Calculated properties

Formula, Space group, Case, Theory, Volume per atom [Å^3/atom], experimental value
Ba1 Ca2 N1 P1, P4/mmm, -, PET-OMAD-S (machine-learned potential), 24.0, -
HfCoGe, Pnma, -2.4% biaxial strain in the (001) plane, GGA-PBEsol, 14.3, -
Ag1 Cu7, P-6m2, +1.5% biaxial strain in the (10-10) plane, GGA-PBEsol, 12.2, -
Cu2 Pb4 V1 Zr1, P4mm, -, PET-OMat-S (machine-learned potential), 21.7, -
PtCoCu6, P4/mmm, -, GGA-PBEsol, 11.8, -
Co1 O3 Zr1, R-3, -, HSE, 11.6, -
F5 O1 Ti2, Imm2, -, GGA-PBEsol, 14.2, -
ZrO5, Cmcm, -, rev-vdW-DF2, 13.4, -
Al4 Fe1 Sc2 Si2, I4/mmm, -, DFT-LDA, 15.8, -
HgAlSbSe, R3m, -, vdW-DF-cx, 29.5, -
O1 Zn1, P3m1, -, rigid-ion Morse (force field), 11.7, "O1 Zn1 (P63mc): volume 11.90 Å³/atom (298 K, diffraction)"
powellite (CaMoO4), -, -, SevenNet-0 (machine-learned potential), 13.6, "volume 12.99 Å³/atom (298 K, diffraction)"
Ru9Pt, P-6m2, -, PET-OMat-S (machine-learned potential), 14.0, -
As1 Au1 Te1, C2/c, -, r²SCAN, 26.2, -
Ir1 Sc3 Zn2, I4/mmm, -, PET-OMat-S (machine-learned potential), 18.0, -
As6 Ga5 In2 Sb1, R3m, -, GGA-PBEsol, 25.1, -